First-principles data

Within hybrid DFT (HSE06), the (110) surface of ZrPtGe [F-43m] (6.5 Å film) is found to have a work function of 4.02 eV.
LiAgReI6 [R3] was studied in optB88-vdW, where its magnetic moment equals 0.33 μB per atom.
Within DFT (LDA), a (0001)-oriented α-Ga2O3 surface [R-3c] (4.5 Å film) is found to have an ionization energy of 6.57 eV.
SiO2 [Cc] was studied in HSE06@PBE, where its calculated band gap equals 7.35 eV. Experiment gives SiO2 (phase not stated) a band gap of 8.95 eV.
Nb2O5 [Pmmn] was studied in HSE06@PBE, where its calculated smallest direct gap equals 4.914 eV. In the lab, Nb2O5 (orthorhombic T-phase, Pbam) shows a band gap of 3.42 eV (powder, UV-vis spectroscopy).
a (001)-oriented NbTi2N3 surface [I4/mmm] (19.4 Å film) was studied in DFT-PBEsol (remark: doubtful: it includes the strain energy of another functional's geometry), where its surface energy equals 1.72 J/m².
Within DFT (r2SCAN), ordered Zn0.8Cd0.2S0.8Se0.2 [Cm] is found to have a volume of 21.2 Å³ per atom.
Within DFT (r2SCAN), a neutral Se-on-Na antisite in Na2SeO4 [Fddd] (28-atom cell) is found to have a calculated widest gap near the Fermi level of 1.232 eV and a calculated gap between filled and empty levels of 1.143 eV.
Within DFT-PBE, Ga_Al (site 4 of 5) in ordered W0.5Mo0.5Al5 [P312] (1 in 30) is found to have a density of states within about 0.4 eV of the Fermi level of 0.199 states/eV per atom.
Within optB88-vdW, ordered W0.5Mo0.5SeTe [Pm] (remark: doubtful: the average over energy may be far from the value at the Fermi level itself, and can even change the other way) is found to have a density of states within about 0.4 eV of the Fermi level of 0.305 states/eV per atom.
Within DFT-PBEsol, a (001) film of CuBa2O3 (about 13 Å thick (on the ordered crystal's own axes), with Pb for the outermost Ba) is found to have a mean distance to the nearest neighbour of 2.144 Å, a height between the outermost atoms of 10.10 Å and a distance from a replaced site to the nearest atom of the rest of the film of 2.567 Å.
Within PW91, a (001) film of NbC (about 9 Å thick, with Hf for the outermost Nb) is found to have a calculated band gap of 0.00 eV.